First-principles data

Calculations on hexagonal HfN (P6₃/mmc, no. 194) (-1.6% uniaxial strain along [0001]) with PBE (remark: without LO-TO splitting) yield a highest zone-center phonon of 672 cm-1.
With LAK, we obtain for monoclinic PtNi₃ (P2/m, no. 10) a density of states within about 0.2 eV of the Fermi level of 0.816 states/eV per atom, a mean Fermi velocity of 3.845 10⁵ m/s, a spin polarisation near the Fermi level of -64.88 % and a largest spin moment on one atom of 0.949 μB.
Calculations on hexagonal SiS₂ (P6₃/mmc, no. 194) with LDA yield a density of states within about 0.2 eV of the Fermi level of 0.163 states/eV per atom.
With PBEsol, we obtain for yavapaiite-type BaMoP₂O₈ (+2% biaxial strain in the (001) plane, other dimensions held) a largest spin moment on one atom of 1.664 μB, an energy relative to the unstrained cell of 5.519 meV/atom and a mean in-plane stress, positive in tension of 3.469 GPa. As measured, BaMoP2O8 (C2/m) has an ordered moment of 1.42 μB (for Mo, with a calculated covalent form factor, at 1.5 K, by neutron diffraction, on a powder).